{"formula": "t-zirconium oxide", "xc": "r2SCAN meta-GGA", "volume [Å³/atom]": 11.3, "measured": "volume 11.13 Å³/atom (diffraction)"}
{"formula": "MnS2 (manganese disulfide)", "sg": "P-3m1", "xc": "DFT-LDA", "volume [Å³/atom]": 14.9, "measured": "MnS2 (Pa-3): volume 18.76 Å³/atom (diffraction)"}
{"formula": "Sc2B", "sg": "Fd-3m", "xc": "PET-MAD-S 1.6 (machine-learned potential)", "volume [Å³/atom]": 20.2}
{"formula": "BaSrAu2As2", "sg": "P-3m1", "case": "1/1 superlattice", "xc": "MACE-MPA-0 (machine-learned potential)", "volume [Å³/atom]": 26.8}
{"formula": "TaSeS", "sg": "R3m", "case": "4/4 superlattice", "xc": "DFT-LDA", "volume [Å³/atom]": 19.3}
{"formula": "YLuTa2N4", "sg": "P-3m1", "case": "3/3 superlattice", "xc": "DFT (PBEsol)", "volume [Å³/atom]": 11.6}
{"formula": "ZrTiO4 (zirconium titanate)", "sg": "Pmma", "case": "2/2 superlattice", "xc": "HSE06 hybrid DFT", "volume [Å³/atom]": 12.8}
{"formula": "RuWO4", "sg": "Cmmm", "case": "1 + 1 superlattice", "xc": "r2SCAN meta-GGA", "volume [Å³/atom]": 10.9}
{"formula": "Ti2CuAl3", "sg": "P-6m2", "xc": "DFT (PBEsol)", "volume [Å³/atom]": 15.1}
{"formula": "Fe2CoAl2Ga2", "sg": "Cmm2", "case": "2/2 superlattice", "xc": "DFT (PBEsol)", "volume [Å³/atom]": 12.9}
{"formula": "GdLuO3", "sg": "P-3m1", "case": "2/2 superlattice", "xc": "MACE-MPA-0 (machine-learned potential)", "volume [Å³/atom]": 13.5}
{"formula": "NbPtSi", "sg": "Pnma", "xc": "PET-OMat-S (machine-learned potential)", "volume [Å³/atom]": 15.4, "measured": "volume 15.00 Å³/atom (diffraction)"}
{"formula": "Cs3RbK2BiAs", "sg": "P3m1", "case": "1/1 superlattice", "xc": "HSE06 hybrid DFT", "volume [Å³/atom]": 48.7}
{"formula": "TaFe2Ni2Zn", "sg": "P-4m2", "case": "2/2 superlattice", "xc": "DFT (PBEsol)", "volume [Å³/atom]": 11.9}
{"formula": "Nb5RuSiGe", "sg": "Pmm2", "case": "1/1 superlattice", "xc": "r2SCAN meta-GGA", "volume [Å³/atom]": 16.1}
{"formula": "Ti2Si", "sg": "I4/mcm", "xc": "r2SCAN+SOC", "volume [Å³/atom]": 15.4}